MnAlSi (space group P4/nmm)
functional: PBEsol
net spin moment: 0.5 μB per atom

Fe$_{6}$Si (space group R$\bar{3}$m), Co$_{Fe}$ (next to 8 Fe), 1 in every 24 substituted
functional: PBEsol
DOS near E$_{F}$ (about ±0.4 eV): 0.908 states/eV per atom
spin polarization near the Fermi level: 16.19 %
total magnetization of the cell: 47.72 μB
largest local spin magnetic moment μ$_{spin}$: 2.368 μB

Hf$_{2}$CSe (space group R3m), Zr$_{Hf}$ (site 1 of 2), 1 in every 14 substituted
functional: HSE06
remark: doubtful: it includes the strain energy of another functional's geometry
substitution energy: -0.2 eV

TiPdZnAl (space group F$\bar{4}$3m), (110) surface, 8.7 Å slab
functional: optB86b-vdW
DOS near E$_{F}$ (about ±0.2 eV): 0.500 states/eV per atom

SrMg$_{3}$La$_{2}$ (space group P4/mmm)
functional: r²SCAN
DOS near E$_{F}$ (about ±0.2 eV): 0.837 states/eV per atom

Ta$_{3}$Mo (space group C2/m)
functional: r²SCAN
mean atomic volume: 17 Å3/atom

Cd$_{4}$Zn$_{3}$SeS$_{6}$ (space group C2), close dopant pair
functional: r2SCAN+SOC
remark: doubtful: it includes the strain energy of another functional's geometry
pair interaction energy E$_{int}$ (negative values indicate attraction): -0.013 eV

Y$_{4}$ScSe$_{4}$ (space group I4/m)
functional: PBEsol
E$_{form}$: -1.6 eV atom⁻¹

Ir3Zn (space group Imm2), (100) surface, 6.8 Å film
functional: LDA
work function Φ: 4.7 eV

V$_{5}$Co$_{8}$ (space group R$\bar{3}$m)
functional: BEEF-vdW
net spin moment: 0.2 μB per atom

Ag$_{3}$PO$_{4}$ (silver phosphate) (space group R3c)
functional: HSE06
remark: doubtful
mean atomic volume: 14 Å3/atom
observed: Ag3PO4 (P-43n): volume 13.68 Å³/atom (diffraction)

copper molybdate-III (space group P$\bar{1}$)
functional: PBEsol+U
remark: not the ground state
largest local spin magnetic moment μ$_{spin}$: 0.000 μB

Ga$_{5}$AlN$_{5}$P (space group Cm), neutral V$_{N}$ (site 3 of 5), 36-atom host supercell, chemical potentials taken from the elemental phases
functional: HSE06
remark: doubtful: it includes the strain energy of another functional's geometry
E$_{f}$: 2.7 eV

Si5C3 (space group P3m1), neutral Si vacancy (site 3 of 5), 32-atom cell, Si-rich
functional: r²SCAN
E$_{f}$: -2.2 eV

In$_{2}$Si$_{2}$O$_{7}$ (indium disilicate) (space group Fd$\bar{3}$m)
functional: B3PW91
computed largest gap near E$_{F}$: 3.978 eV
computed energy gap between occupied and unoccupied states: 3.978 eV

CuPdBiSe$_{3}$ (space group P2$_{1}$2$_{1}$2$_{1}$), (010) surface, 11.9 Å slab
functional: HISS
computed E$_{gap}$: 1.0 eV

Hf2Rh2Au (space group P4/mbm), (101) surface, 10.3 Å film
functional: PBEsol
E$_{surf}$: 2.0 J m-2

CaTiF$_{6}$ (calcium hexafluorotitanate), film, in (001) orientation,, approximately 8 Å thick, with Br on the outermost F sites
functional: LDA
computed E$_{gap}$: 2.7 eV

ordered CdSe$_{0.5}$Te$_{0.5}$ (space group Pmn2$_{1}$)
functional: SevenNet-0 (machine-learned potential)
E$_{form}$: -0.6 eV atom⁻¹

FrRb$_{3}$Te$_{2}$ (space group P$\bar{4}$m2), I$_{Te}$, 1 in every 8 substituted
functional: r²SCAN
computed largest gap near E$_{F}$: 1.787 eV
computed energy gap between occupied and unoccupied states: 0.000 eV

Sc10Ag8SnSi (space group I4/mmm)
functional: PET-MAD-S 1.6 (machine-learned potential)
Voigt–Reuss–Hill shear modulus: 26.50 GPa
Hill Young's modulus E$_{H}$: 71.29 GPa
maximum phonon frequency at Γ (simulation cell): 246.3 cm⁻¹
mixing energy relative to Sc$_{5}$Ag$_{4}$Si and Sc$_{5}$Ag$_{4}$Sn in the P4/mmm structure: 8.449 meV atom⁻¹
ν$_{H}$: 0.345
speed of sound (longitudinal, polycrystalline): 4.312 km/s

LaRhSi (space group P2$_{1}$3)
functional: LDA
DOS near E$_{F}$ (about ±0.4 eV): 0.477 states/eV per atom

L12 TiIr$_{3}$ (space group Pm$\bar{3}$m), Y$_{Ti}$, 1 in every 8 substituted
functional: PBEsol
DOS near E$_{F}$ (about ±0.4 eV): 0.769 states/eV per atom

Y$_{2}$CuTe (space group Cmcm), (010) surface, 11.2 Å slab
functional: WC
work function Φ: 3.7 eV